formula & space group & case & experiment & theory & remark & result \\
\hline
FeSe & - & isolated sheet, biaxially strained in plane by +1.5% & - & PET-OMat-S (machine-learned potential) & - & lowest optical phonon at the zone centre (negative if imaginary) 122.9 cm⁻¹ \\
YTaSe₂Te₂ & No. 187 & lattice fixed to that of YVSe₂Te₂ & - & PBE+D3(BJ) & - & density of states within about 0.4 eV of the Fermi level 0.728 states/eV per atom \\
TiVP2 & Imm2 & +0.8% biaxial strain in the (010) plane & - & DFT (PBEsol) & doubtful: the smearing may have much effect on the result & net moment 0.0 μB/atom \\
CdZn₂O₃ & No. 36 & (001)-plane biaxial strain: -1% & - & MACE-MPA-0 (machine-learned potential) & - & volume 14 Å³/atom \\
NiAuSn₈ & No. 21 & - & - & SevenNet-l3i5 (machine-learned potential) & - & volume 25 Å³/atom \\
Cs₂TaNbO₆ & No. 123 & - & - & DFT (PBE) & - & mean electron mass 0.40 m_e \\
Ti3Pt2NiGe3 & I-4m2 & +1.2% biaxial strain in the (001) plane & - & r2SCAN meta-GGA & - & volume 17 Å³/atom \\
InAlSe₃ & No. 167 & - & - & PET-OMat-S+D3(BJ) (machine-learned potential) & - & volume 23 Å³/atom \\
Na3In2Cl5 & C2/m & on the lattice of Na3Ag2Cl5 & - & PBE0@PBE & - & computed band gap 3.7 eV \\
WMo₂ & No. 164 & ε_[0001] = +2.4%, uniaxial & - & DFT (PBEsol) & - & volume 16 Å³/atom \\
AlB₂N₂P & No. 8 & - & - & DFT (PBEsol) & - & mean distance from the Al site to its 2 nearest neighbours 1.793 Å \\
LiCoF₄ & No. 14 & (001)-layered antiferromagnetic order & - & PBE+U & doubtful: it includes the strain energy of another functional's geometry & energy relative to the ferromagnetic start -56.71 meV per Co atom \\
MnNiAs & No. 25 & - & - & DFT (PBE) & doubtful & volume 14 Å³/atom \\
SnO₂ & No. 181 & - & SnO2 (cassiterite, P42/mnm): density 6.9 g/cm³ (average for mineral) & DFT (PBEsol) & - & density 3.707 g/cm³; mean distance to the nearest neighbour 1.929 Å; lattice constant a 5.968 Å; lattice constant c 6.567 Å; mean distance from the Sn site to its 4 nearest neighbours 1.929 Å \\
ordered Ge₀.₈Si₀.₂ & No. 12 & - & Ge0.8Si0.2 (hexagonal (lonsdaleite, 2H) random alloy, P63/mmc): band gap 0.57 eV (nanostructure, 4 K, photoluminescence) & DFT (PBE) & - & computed smallest direct gap 0.560 eV \\
NbCo₂Ni & No. 25 & - & - & DFT (PBEsol) & - & density of states within about 0.2 eV of the Fermi level 0.922 states/eV per atom; mean Fermi velocity 2.766 10⁵ m/s; spin polarisation near the Fermi level -37.20 %; largest spin moment on one atom 1.427 μB \\
SnPN₃ & No. 38 & - & - & DFT (PBE) & - & computed band gap 1.3 eV \\
Ge₂Sc₂Te₅ & No. 164 & P-3m1-ordered, unlike-pair fraction 0% & - & rev-vdW-DF2 & - & density of states within about 0.4 eV of the Fermi level 0.522 states/eV per atom; energy relative to the P-3m1 order with 29% unlike pairs 70.42 meV/atom \\
CdAg & Pm-3m & - & volume 18.46 Å³/atom (diffraction) & DFT (PBEsol) & - & volume 18 Å³/atom \\
KYCr₂O₆ & No. 123 & - & - & DFT (PBE) & - & energy of formation -2.2 eV/atom \\
Mg₄Zr₂SiGeN₈ & No. 1 & - & - & DFT (PBEsol) & - & mean electron mass 0.35 m_e \\
WZ AlAs & - & - & AlAs (F-43m): volume 22.67 Å³/atom (diffraction) & PET-OMAD-S (machine-learned potential) & - & volume 23 Å³/atom \\
Cu₄NH & No. 215 & - & - & SevenNet-l3i5 (machine-learned potential) & - & energy of formation 0.4 eV/atom \\
Al₃PAs₂ & No. 156 & - & - & r2SCAN+D3(BJ) & - & elastic constant C13 42.10 GPa; elastic constant C33 165.2 GPa; elastic constant C44 41.51 GPa \\
Ga₃As₂Sb & No. 156 & - & - & DFT (PBE) & doubtful: the k-mesh, or the interpolation on it, may be too coarse & shear modulus (Hill average) 30.28 GPa; Young's modulus (Hill average) 76.83 GPa; elastic constant C11 96.43 GPa; elastic constant C12 41.82 GPa; Poisson's ratio (Hill average) 0.269; Vickers hardness (empirical estimate) 4.573 GPa \\
GaAlAsBi & No. 25 & ε_[001] = -1%, uniaxial & - & PET-OMAD-S (machine-learned potential) & - & volume 27 Å³/atom \\
B4 MgO & - & ε_[1-100] = -1.6%, uniaxial & unstrained MgO (Fm-3m): volume 9.28 Å³/atom (77 K, diffraction) & PBE+D3(BJ) & - & volume 12 Å³/atom \\
SbCoO₃ & No. 146 & - & - & PBE+U & - & largest spin moment on one atom 2.769 μB \\
h-BN & - & (0001)-plane biaxial strain: +2.4% & - & rVV10 & - & strain normal to the (0001) plane 0.395 % \\
TiMoN₂ & No. 194 & - & - & DFT (PBE) & - & bulk modulus 306 GPa \\
NbSiC₂ & No. 186 & - & - & rSCAN & doubtful: it includes the strain energy of another functional's geometry & energy of formation 0.0 eV/atom \\
HfZrVN₃ & No. 44 & (001)-plane biaxial strain: -2% & - & DFT (PBEsol) & - & density of states within about 0.2 eV of the Fermi level 0.494 states/eV per atom; spin polarisation near the Fermi level 14.34 %; largest spin moment on one atom 0.744 μB; energy relative to the unstrained cell 13.85 meV/atom; mean in-plane stress, positive in tension -10.10 GPa \\